| crystal | symmetry | case | expt. | theory | result |
|---|---|---|---|---|---|
| Mn₆ZrSi₆ | P6/mmm, No. 191 | double counting: fixed, kelvin: 600 | - | r²SCAN+DMFT at 600 K with a fixed double counting, paramagnetic | gap in the paramagnetic DMFT spectral function 0.0 eV; maximum instantaneous local moment along a single axis (DMFT) 2.16 μ_B |
| K3V3O8 | P-3m1 | double counting: following, kelvin: 600 | - | PBEsol+DMFT at 600 K, paramagnetic | gap in the paramagnetic DMFT spectral function 1.0 eV; maximum persistent local magnetic moment along one axis in the paramagnetic state (DMFT) 1.89 μ_B; maximum instantaneous local moment along a single axis (DMFT) 2.14 μ_B |
| Ir₂Y₂O₇ | Fd-3m, No. 227 | double counting: following, kelvin: 600 | Ir2Y2O7 (Fd-3m): band gap = 0.4 eV (optical conductivity at low temperature) | r²SCAN+DMFT at 600 K, paramagnetic | gap in the paramagnetic DMFT spectral function 0.0 eV |
| orthorhombic perovskite VCaO₃ | - | double counting: following, kelvin: 600 | - | r²SCAN+DMFT at 600 K, paramagnetic | gap in the paramagnetic DMFT spectral function 0.0 eV |
| LaCoNi4 | Cmmm | double counting: fixed, kelvin: 600 | - | r²SCAN+DMFT at 600 K with a fixed double counting, paramagnetic | gap in the paramagnetic DMFT spectral function 0.0 eV |
| VCa₂O₄ | I4/mmm, No. 139 | double counting: following, kelvin: 600 | - | r²SCAN+DMFT at 600 K, paramagnetic | gap in the paramagnetic DMFT spectral function 0.0 eV; maximum persistent local magnetic moment along one axis in the paramagnetic state (DMFT) 0.62 μ_B; maximum instantaneous local moment along a single axis (DMFT) 1.55 μ_B |